Computed values

According to LAK, BaPdBiO6 in No. 149 (remark: doubtful: it includes the strain energy of another functional's geometry) has an E_f of -1.23 eV/atom.
According to LDA, Ta2W2Ir in No. 139 has a cell volume per atom of 15.9 Å³ per atom.
At the LDA level, SrPd2GeP in No. 107 shows a calculated band gap Eg of 0.00 eV.
At the PBEsol level, MgAu2Ga in P63/mmc shows a cell volume per atom of 17.8 Å³ per atom. As measured, it has a volume of 17.91 Å³/atom (297 K, diffraction).
At the PBEsol level, TiV3Co8 in No. 115 shows a magnetic moment of 0.34 μ_B/atom.
At the PET-MAD-S 1.6 (machine-learned potential) level, HfZr2Ag in No. 123 (+1% biaxial strain parallel to (110)) shows a strain-induced change in total energy of 0.998 meV/atom and a direction-averaged in-plane stress σip (positive for tension) of 0.775 GPa.
At the SCAN level, ZrCr6Ge6 in P6/mmm shows a density of states N(E) averaged over approximately EF ± 0.4 eV of 0.723 states/eV per atom.
At the PBEsol level, Sc2Mn2Ga2C in No. 12 (external pressure of 10 GPa) shows a cell volume per atom of 13.3 Å³ per atom.
According to r2SCAN, CaBi2SnO6 in No. 146 has an E_f of -1.89 eV/atom.
At the r2SCAN level, W4Ru2CoCu in Amm2 (+1% uniaxial strain along [001]) shows a cell volume per atom of 14.2 Å³ per atom.
At the LDA+SOC level, 2H-niobium(IV) sulfide in No. 194 shows a calculated band gap Eg of 0.00 eV. In the lab, it shows a band gap of 0 eV (a metal, no gap).
According to LDA, α-PbO in P4/nmm (-1% uniaxial strain along [100]) has a strain-induced change in total energy of 0.057 meV/atom and a uniaxial normal stress (compression negative) of -0.097 GPa.
According to rVV10, SiBr4 in C2/c (at 8 GPa) has an effective mass of electrons of 1.07 m_0.
According to r2SCAN, LuGaH4F2 in I4/mmm (remark: doubtful) has an effective mass of electrons of 0.41 m_0.
According to PET-OMAD-S (machine-learned potential), ZrW2TiC4 in C2/m has an E_f of -0.50 eV/atom.
According to r2SCAN+SOC, MoPd8 in I4/mmm (remark: doubtful: the average over energy may be far from the value at the Fermi level itself, and can even change the other way) has a density of states N(E) averaged over approximately EF ± 0.2 eV of 0.788 states/eV per atom.
At the PBEsol level, CoPdPt6Ni6 in No. 8 shows a mass per unit volume of 15.39 g/cm^3, a mean distance to the closest neighbouring atom of 2.522 Å, a lattice parameter along the a axis of 29.64 Å, a b of 2.668 Å, a c lattice constant of 4.611 Å and a β (conventional cell) of 92.86 °.
According to r2SCAN, Sr5BiPO2 in No. 8 has a mass per unit volume of 4.691 g/cm^3, a lattice parameter along the a axis of 15.70 Å, a b of 4.861 Å, a c lattice constant of 7.414 Å and a β (conventional cell) of 117.3 °.
According to rMS-RPBEl, gold(II) sulfate (AuSO4) in No. 82 (remark: doubtful: it relaxed to a cell whose proportions differ from the given one's by over 8%) has an E_f of -0.56 eV/atom.
According to WC, FeTi2Si2 in No. 127 (at the lattice parameters of FeTi2Ge2) has a density of states N(E) averaged over approximately EF ± 0.2 eV of 0.629 states/eV per atom, an electron spin polarization in an energy window around EF of -3.32 % and a largest single-site spin moment (m_max) of 1.228 μ_B.
At the PET-MAD-S 1.6 (machine-learned potential) level, KF5 in I41/amd (remark: doubtful: it relaxed to a cell whose proportions differ from the given one's by over 8%; without LO-TO splitting) shows a highest-frequency Γ mode without LO–TO splitting of 634 cm^-1.
According to PBEsol, Sr2HgGe in No. 221 has a cell volume per atom of 28.8 Å³ per atom.
According to r2SCAN, CrFe5Al2 in No. 139 (-2.4% [001] uniaxial strain) (remark: doubtful: it relaxed to a cell whose proportions differ from the given one's by over 8%) has a cell volume per atom of 12.2 Å³ per atom.
According to vdW-DF2, Ba2CoCuN2 in No. 47 (remark: doubtful: it includes the strain energy of another functional's geometry) has an E_f of -0.47 eV/atom.